Computed values

Calculations on a neutral Ir vacancy (site 2 of 2) in TaWIr6 [P4/mmm] (32-atom cell, from the pure elements) with HSE06 (remark: doubtful: it includes the strain energy of another functional's geometry) yield a defect formation energy of 3.25 eV.

Calculations on a neutral O vacancy (site 2 of 4) in FeAsO4 [P-1] (36-atom cell) with PBEsol yield a net magnetic moment of the simulation cell (spin only) of 0.000 μ_B and a max. atomic spin moment ms of 3.734 μ_B.

Calculations on the Te_{S} defect in AgAuS [P2₁/m] (site fraction 1/12) with DD-RSH-CAM yield a theoretical widest gap in the density of states around EF of 1.401 eV and a theoretical energy gap between occupied and unoccupied states of 1.401 eV.

Calculations on C substituting for B in a sheet of BSe (1 in 32) with HSE06 yield a theoretical widest gap in the density of states around EF of 2.173 eV, a theoretical energy gap between occupied and unoccupied states of 0.634 eV, a net magnetic moment of the simulation cell (spin only) of 1 μ_B and a max. atomic spin moment ms of 0.223 μ_B.

With PBEsol+SOC, we obtain for DyCuAs₂ [P4/nmm] a total magnetic moment per atom of 1.18 μB per atom.

Calculations on the Ga_{Pd} defect in B2 PdAl [Pm3̄m] (site fraction 1/16) with HSE06 yield an electronic density of states near the Fermi level (within about 0.4 eV) of 0.250 states/eV per atom.

With r2SCAN+rVV10+SOC, we obtain for a (0 0 1)-oriented InSn₂ surface [I4/mmm] (7.4-Å-thick slab) an E_vac − EF of 4.10 eV.

With PBEsol, we obtain for the Va_{Zr}⁰ defect (site 2 of 2) in Zr₄AlC₂Sb [P6̄m2] (periodic cell with 32 atoms) an electronic density of states near the Fermi level (within about 0.4 eV) of 0.503 states/eV per atom.

With PET-MAD-S 1.6 (machine-learned potential), we obtain for the Sb_{Ta} defect (next to 13 Ta and 1 Te) in a sheet of Ta₅Te₂ (site fraction 1/20) an energy of substitution of 0.41 eV.

With r2SCAN+D3(BJ), we obtain for tantalum(IV) selenide (TaSe₂) [Cm] a theoretical band-gap energy of 0.00 eV. Experiment gives TaSe2 (2H, P63/mmc) a band gap of 0 eV (a metal, no gap).

With SevenNet-l3i5 (machine-learned potential), we obtain for a (1 1 0)-oriented Ru₂NiCu surface [P4/mmm] (5.4-Å-thick slab) a surface energy σ of 2.19 J m-2.

Calculations on Fe substituting for Ru in RuIr2Cu2Al4 [C2] (1 in 4) with PBEsol yield an energy of substitution of -0.66 eV.

Calculations on a (0 1 0)-oriented Ag₂GaS₃ surface [Cc] (17.9-Å-thick slab) with HSE06 yield a theoretical band-gap energy of 0.00 eV.

Calculations on a (1 0 0)-oriented Cs₂GeI₄ surface [I4/mmm] (8.7-Å-thick slab) with HSE06 yield a valence band maximum below the vacuum level of 5.11 eV.

Calculations on the Zn_{Mg} defect (site 1 of 2) in SrMg₂Rh [R3m] (site fraction 1/16) with r2SCAN yield a lattice parameter along the a axis of 4.587 angstrom, a lattice constant c of 16.87 angstrom, a mean dopant–neighbour distance over the 6 closest atoms of 2.716 angstrom and a per-atom volume change ΔV/V0 of -1.328 %.

With LDA, we obtain for the As_{P}⁰ defect (next to 4 Al) in ordered In₀.₄Al₀.₆P₀.₄As₀.₆ [Imm2] (periodic cell with 30 atoms) a theoretical widest gap in the density of states around EF of 1.030 eV and a theoretical energy gap between occupied and unoccupied states of 1.030 eV.

Calculations on a two-dimensional structure of WReS₃Se [Cm] (layer count 3) with r2SCAN+D3(BJ) yield a mean distance to the closest neighbouring atom of 2.403 angstrom, a separation of the outermost nuclei along the surface normal of 15.98 angstrom and an average interlayer distance d of 6.306 angstrom.

With HSE06, we obtain for a (0 1 0)-oriented NaPSe₃ surface [C2/m] (7.7-Å-thick slab) a valence band maximum below the vacuum level of 5.05 eV.

Calculations on the Ga_{Si} defect in Ca₂Pd₃Si [R3̄m] (site fraction 1/4) with r2SCAN+rVV10 yield an electronic density of states near the Fermi level (within about 0.4 eV) of 0.322 states/eV per atom.

With HSE06, we obtain for Ba2Ag3GaAl4 [P-4m2] a heat of formation of -0.25 eV per atom.

Calculations on a (0 1 0)-oriented baddeleyite-type titanium(IV) oxide surface [P2₁/c] (7.3-Å-thick slab) with LDA yield a theoretical minimum direct energy gap of 1.816 eV. Experimentally, bulk TiO2 (anatase, I41/amd) has a smallest direct gap of 3.98 eV (experiment quoted from earlier work).

With BLYP, we obtain for the Li_{V} defect in kagome-staircase nickel orthovanadate (site fraction 1/4) (remark: doubtful: the moment doesn't fit the electron count, so bands are partly filled on this k-mesh) a net magnetic moment of the simulation cell (spin only) of 9.873 μ_B and a max. atomic spin moment ms of 1.505 μ_B.

Calculations on a (1 0 1)-oriented ZrCo₂Ni₄ surface [I4/mmm] (11.0-Å-thick slab) with HSE06 yield a theoretical band-gap energy of 0.00 eV.

With mBEEF, we obtain for the Zn_{Cu} defect in cuprous hexafluoroantimonate (CuSbF₆) [P3̄1c] (site fraction 1/6) an electronic density of states near the Fermi level (within about 0.4 eV) of 0.159 states/eV per atom.

With r2SCAN+rVV10, we obtain for V₆RhCo [Pm3̄] an electronic density of states near the Fermi level (within about 0.4 eV) of 0.905 states/eV per atom.

Calculations on V₃WCo₄Ge₄ [Pm] with PBEsol yield an electronic density of states near the Fermi level (within about 0.4 eV) of 0.885 states/eV per atom and a VCoGe–WCoGe mixing energy (Pnma endmembers as reference) of -5.033 meV per atom.

Calculations on HfZr₂Fe₆Al₃ [Immm] with PBEsol yield a heat of formation of -0.37 eV per atom.

Calculations on the As_{Cu} defect in cubic tricopper nitride (site fraction 1/24) with SCAN+rVV10 (remark: doubtful: it includes the strain energy of another functional's geometry) yield an energy of substitution of 2.31 eV.

Calculations on a (1 0 0)-oriented YMnGe surface [P4/nmm] (11.8-Å-thick slab) with PBEsol yield an E_vac − EF of 3.58 eV.

With HSE06, we obtain for a (1 1 0)-oriented Sc₃CoIn₂ surface [P4/mmm] (4.5-Å-thick slab) an electronic density of states near the Fermi level (within about 0.2 eV) of 0.415 states/eV per atom, a spin polarization P close to the Fermi level of -39.33 % and a max. atomic spin moment ms of 1.795 μ_B.

Calculations on the Va_{Au}⁰ defect (site 2 of 4) in PdAu₇Ag₄ [P1̄] (24-atom host supercell, chemical potentials taken from the elemental phases) with PBEsol yield a defect formation energy of 1.03 eV.

Calculations on vanadium on the manganese site in MoMnFeAl [P4mm] (site fraction 1/8) with r2SCAN+rVV10 yield an energy of substitution of 0.23 eV.